| Crystal | Space group | Functional | Shear modulus [GPa] | Young's modulus of elasticity [GPa] | experiment |
|---|---|---|---|---|---|
| Ga1 K1 Mn4 Se2 | P4/mmm, #123 | r²SCAN | 18 | 46 | - |
| Al2 O4 V1 | Imma, #74 | r2SCAN+U | 111 | 285 | - |
| Mn3 Ti1 V1 Zr1 | P63mc, #186 | LDA | 36 | 102 | - |
| Lu2Si2O7 | C2/m | r²SCAN | 70 | 184 | Young's modulus = 198 GPa (beta (type C), ceramic, 300 K, nanoindentation) |